Computed values

With DD-PBE0, we obtain for ordered Cd0.5Zn0.5S (No. 156) (biaxial ε∥ = -1%, (0001) plane) a calculated energy gap of 2.49 eV.

Calculations on ordered Ta0.5Nb0.5Mo4 (No. 65) (biaxial ε∥ = +1%, (001) plane) with HSE06 hybrid DFT yield a calculated energy gap of 0.00 eV.

Calculations on MgHg2Zn2Se5 (Imm2) with DD-RSH-CAM yield a calculated energy gap of 1.43 eV.

With rev-vdW-DF2, we obtain for PtZn5 (No. 10) a calculated energy gap of 0.00 eV.

Calculations on monoclinic wolframite scandium niobate with PBEsol+DMFT yield a calculated energy gap of 4.82 eV. When ScNbO4 (P2/c) is measured, the band gap is 4.8 eV (monoclinic wolframite-type, powder, UV-vis diffuse reflectance).

Calculations on Sc2AlN3 (No. 164) (biaxial ε∥ = +2.4%, (0001) plane) with MGGAC yield a calculated energy gap of 1.01 eV.

Calculations on Hf8AlPb3 (No. 89) with HSE06 hybrid DFT yield a calculated energy gap of 0.00 eV.

With DFT (PBEsol), we obtain for In3Ga4P4As3 (R3m) (on the lattice of In3Al4P4As3) a calculated energy gap of 0.00 eV.

Calculations on In5N4P (R3m) (-1.5% uniaxial strain along [0001]) with DFT (PBEsol) yield a calculated energy gap of 0.00 eV.

Calculations on CaV2O6 (calcium metavanadate) (No. 12) (biaxial ε∥ = -3%, (001) plane) with DFT (PBEsol) yield a calculated energy gap of 2.93 eV.

With r2SCAN-L, we obtain for Al2Si2O7 (No. 12) (lattice parameters set to Sc2Si2O7 values) a calculated energy gap of 3.98 eV.

Calculations on Ga3AlP3N (Pm) with PBE0-1/3 yield a calculated energy gap of 1.99 eV.

With HSE06 hybrid DFT, we obtain for HfTiRuN3 (No. 107) (lattice parameters set to HfTiNbN3 values) a calculated energy gap of 0.00 eV.

Calculations on In5Al3As4Sb4 (No. 160) with HISS+SOC yield a calculated energy gap of 0.15 eV.

With DFT-LDA, we obtain for TiPtPdZn (No. 119) a calculated energy gap of 0.00 eV.

Calculations on Co3Ge (No. 221) with BLYP yield a calculated energy gap of 0.00 eV.

Calculations on NaSr2AcSe4 (No. 10) with HSE06 hybrid DFT yield a calculated energy gap of 2.47 eV.

Calculations on Fr2AgGaF6 (No. 225) (biaxial ε∥ = +0.75%, (111) plane) with r2SCAN+D3(BJ)-ATM yield a calculated energy gap of 3.35 eV.

Calculations on Ba2LaRuO6 (No. 2) (pressurized to 4 GPa) with B3PW91 (remark: not the ground state) yield a calculated energy gap of 2.34 eV.

Calculations on Ag2Sb (No. 225) with LAK yield a calculated energy gap of 0.00 eV.

Calculations on RbCdYBr6 (No. 149) with DFT-LDA yield a calculated energy gap of 3.04 eV.

Calculations on NbWV4 (No. 216) with OFR2 yield a calculated energy gap of 0.00 eV.

With HSE06 hybrid DFT, we obtain for HfTaNb (Imma) (on the lattice of HfTaW) a calculated energy gap of 0.00 eV.

Calculations on CaIr2As2 (No. 139) with HSE06 hybrid DFT yield a calculated energy gap of 0.00 eV.

Calculations on TiV2SiC4 (No. 25) with PBEsol+DMFT yield a calculated energy gap of 0.00 eV.

Calculations on Ca3PdAs4 (No. 71) with HSE06 hybrid DFT yield a calculated energy gap of 0.00 eV.

Calculations on AuAgCl6 (No. 149) ([0001]–[1-100] shear strain: +2.25%) with HSE06 hybrid DFT yield a calculated energy gap of 0.81 eV.

With HSE12s, we obtain for Al2PtPd (P4/mmm) (on the lattice of Mg2PtPd) a calculated energy gap of 0.00 eV.

Calculations on LaRh3B (Pm-3m) with DFT (PBEsol) yield a calculated energy gap of 0.00 eV. As measured, it has a band gap of 0 eV (a metal, no gap).

With DFT (PBEsol), we obtain for Ca3SiO (No. 74) (biaxial ε∥ = -1%, (001) plane) a calculated energy gap of 0.00 eV. Measurements on unstrained Ca3SiO (Imma) find a band gap of 0.87 eV (powder, diffuse reflectance).

Calculations on Al2B2AsBi3 (No. 5) with HSE06 hybrid DFT yield a calculated energy gap of 0.52 eV.

Calculations on Sb3Al2AsN2P2 (Cm) with HSE06 hybrid DFT yield a calculated energy gap of 0.00 eV.